Bi₂Al₄O₉ [Pbam] by r²SCAN, at 300 K with vibrations → r2SCAN volume at 300 K including vibrational effects 12.05 A^3/atom [measured: volume = 11.91 Å³/atom (diffraction)]
Y₄MgGa₁₂ [Im3̄m] by r²SCAN+rVV10, at 300 K with vibrations → r2SCAN volume at 300 K including vibrational effects 19.47 A^3/atom
Ba₄Nb₂₅O₄₀ [P2/m] by r²SCAN, at 300 K with vibrations → r2SCAN volume at 300 K including vibrational effects 13.17 A^3/atom
Dy2NiSb4 [P-4m2] by r²SCAN+rVV10, at 300 K with vibrations → r2SCAN volume at 300 K including vibrational effects 24.63 A^3/atom
ScV₆Ge₆ [P6/mmm] by r²SCAN, at 300 K with vibrations → r2SCAN volume at 300 K including vibrational effects 15.15 A^3/atom
Cu₂SiSe₂S [Cmc2₁] by r²SCAN+rVV10, at 300 K with vibrations → r2SCAN volume at 300 K including vibrational effects 19.45 A^3/atom
Ti₅NbO₁₂ [C2/m] by r²SCAN, at 300 K with vibrations → r2SCAN volume at 300 K including vibrational effects 10.80 A^3/atom
Sr₂MgAg₂ [C2/c] by r²SCAN, at 300 K with vibrations → r2SCAN volume at 300 K including vibrational effects 30.00 A^3/atom